stannite Cu2HgSiTe4 (I-42m) (-0.8% axial strain in the [100] direction) was studied in PET-OMat-S (machine-learned potential), where its softest optical mode frequency at q = 0 (negative if unstable) equals 32.05 cm⁻¹. Sc2Al3AgSe8 (Imm2) was studied in HSE06, where its average volume per atom equals 23.3 Å³/atom. Within GGA-PBEsol, BaSr2NiS2O2 (P1) (remark: doubtful: the gap is so narrow that the bands may be inverted) is found to have an average electron effective mass of 2.41 m_0. Nb2CoNi3Si4 (C222) was studied in GGA-PBEsol, where its average volume per atom equals 12.6 Å³/atom. Within GGA-PBEsol, YLaInSn (F-43m) is found to have a formation energy per atom of -0.61 eV atom⁻¹. Within MACE-MPA-0 (machine-learned potential), Li5Zn4 (P-3m1) is found to have a B0 of 37 GPa. B2PSb (P-4m2) was studied in r²SCAN, where its formation energy per atom equals 0.06 eV atom⁻¹. Within rev-vdW-DF2, CsLiCl2 (P4/nmm) is found to have an average volume per atom of 28.2 Å³/atom. Cu2In2S3Te (C2) was studied in PET-OMat-S (machine-learned potential), where its formation energy per atom equals -0.42 eV atom⁻¹. NaCdAs (P-6m2) was studied in PET-MAD-S 1.6 (machine-learned potential), where its softest optical mode frequency at q = 0 (negative if unstable) equals 35.90 cm⁻¹. Within MACE-MPA-0 (machine-learned potential), ScZr3Ge2 (P-4m2) is found to have an average volume per atom of 19.9 Å³/atom. SnSiGe2 (Pmm2) (at 4.5 GPa) was studied in HSE06, where its computed lowest direct band-gap energy E_dir equals 0.723 eV. WC-type ZrTe (+1.6% equibiaxial strain in (10-10)) was studied in LDA, where its average volume per atom equals 23.5 Å³/atom. In the lab, unstrained ZrTe (P-6m2) shows a volume of 23.68 Å³/atom (diffraction). CsRbLi2Br4 (Amm2) was studied in PET-OMat-S (machine-learned potential), where its average volume per atom equals 34.4 Å³/atom. Sc4In3N7 (R3m) was studied in GGA-PBEsol, where its single-crystal elastic constant C13 equals 100.8 GPa, its single-crystal elastic constant C33 equals 379.3 GPa, its single-crystal elastic constant C44 equals 103.3 GPa, its νH equals 0.243, its vL (polycrystal) equals 7.597 km/s and its isotropic aggregate VS equals 4.424 km/s. Within PET-OMat-S (machine-learned potential), FeNi4 (Immm) is found to have a softest optical mode frequency at q = 0 (negative if unstable) of 118.6 cm⁻¹.